We ran r2SCAN on tetragonal cesium rubidium rhodium oxide CsRb2RhO4 (space group #119) (-3% uniaxial deformation along [001]) and found that its magnetic moment is 0.2 Bohr magnetons per atom.

When TlCoCl3 (space group P63/mmc) (spins up-down-up-down) is calculated with r2SCAN, the magnetic moment is 0.0 Bohr magnetons per atom.

We ran LDA (VWN) on AlB2-type chromium diboride ((0001) in-plane biaxial strain of -1.5%) and found that its magnetic moment is 0.2 Bohr magnetons per atom.

When orthorhombic cesium uranium titanium telluride CsUTiTe5 (space group #51) is calculated with BEEF-vdW, the magnetic moment is 0.2 Bohr magnetons per atom.

We ran HSE06 on tetragonal BaMnAl6 intermetallic (space group #123) (remark: doubtful: it relaxed to a cell whose proportions differ from the given one's by over 8%) and found that its magnetic moment is 0.5 Bohr magnetons per atom.

When MnFePtNi (space group P4mm) (at 3 GPa) is calculated with rSCAN (remark: not the ground state), the magnetic moment is 2.0 Bohr magnetons per atom.

We ran vdW-DF-cx on monoclinic barium iridium oxide Ba3IrO6 (space group #12) ((010) in-plane biaxial strain of -2.4%) and found that its magnetic moment is 0.3 Bohr magnetons per atom.

When Ti3Pd2PtIn3 (space group P-62m) (+1.2% uniaxial strain along [0001]) is calculated with r2SCAN, the magnetic moment is 0.2 Bohr magnetons per atom.

When trigonal hafnium zirconium molybdenum sulfide HfZrMoS6 (space group #163) is calculated with HSE06+D3(BJ) (remark: doubtful: the cells may be in different spin or electronic states, so their differences needn't come from the stated change), the magnetic moment is 0.2 Bohr magnetons per atom.

When orthorhombic Mn5Fe intermetallic (space group #65) is calculated with LDA, the magnetic moment is 3.3 Bohr magnetons per atom.

When layered perovskite Sr2VO4 ((001) in-plane biaxial strain of +0.75%) is calculated with mBEEF, the magnetic moment is 0.1 Bohr magnetons per atom.

When orthorhombic iron copper germanide FeCuGe (space group #63) (using the FeCuSi cell parameters) is calculated with GAM, the magnetic moment is 0.0 Bohr magnetons per atom.

We ran HSE06 on cubic cesium hexachlororhenate (Cs2ReCl6) (space group #225) and found that its magnetic moment is 0.3 Bohr magnetons per atom.

We ran PBEsol on CrMn2Al5 (space group I4/mmm) and found that its magnetic moment is 0.7 Bohr magnetons per atom.

When triclinic Ni12AlAgCu2 intermetallic (space group #2) ((010) in-plane biaxial strain of -1.5%) is calculated with r2SCAN, the magnetic moment is 0.4 Bohr magnetons per atom.

We ran LDA on Mn3FePd2 (space group P4/mmm) and found that its magnetic moment is 1.8 Bohr magnetons per atom.

When rhombohedral Ba2CuB2O6 (space group #166) is calculated with r2SCAN, the magnetic moment is 0.1 Bohr magnetons per atom.

When L21 TaCo2Al ((110) in-plane biaxial strain of +2%) is calculated with r2SCAN, the magnetic moment is 0.5 Bohr magnetons per atom. When unstrained TaCo2Al (L2_1, Fm-3m) is measured, the saturation moment per atom is 0.375 μB.

When rhombohedral rubidium iron fluoride RbFeF6 (space group #166) (UUD spin structure) is calculated with HSE06, the magnetic moment is 0.1 Bohr magnetons per atom.

When tetragonal CrCo8 intermetallic (space group #139) is calculated with r2SCAN (remark: doubtful), the magnetic moment is 1.4 Bohr magnetons per atom.

We ran PBEsol on tetragonal NbW3Co8 intermetallic (space group #115) and found that its magnetic moment is 0.1 Bohr magnetons per atom.

We ran v2-sregTM on cubic manganese rhodium cobalt germanide MnRhCoGe (space group #216) (-1% uniaxial deformation along [111]) and found that its magnetic moment is 1.3 Bohr magnetons per atom. Measurements on MnRhCoGe (LiMgPdSn-type (Y-type) cubic Heusler, F-43m) find a saturation moment per atom of 1.225 μB (5 K, vibrating sample magnetometry up to 50 kOe).

We ran r2SCAN on orthorhombic Mn2PtAl3 intermetallic (space group #47) (90° spin spiral) (remark: doubtful: it relaxed to a cell whose proportions differ from the given one's by over 8%) and found that its magnetic moment is 0.0 Bohr magnetons per atom.

We ran HSE06 on MnFe5Ga4 (space group P4/mmm) (remark: doubtful: the cell isn't fully relaxed) and found that its magnetic moment is 1.8 Bohr magnetons per atom.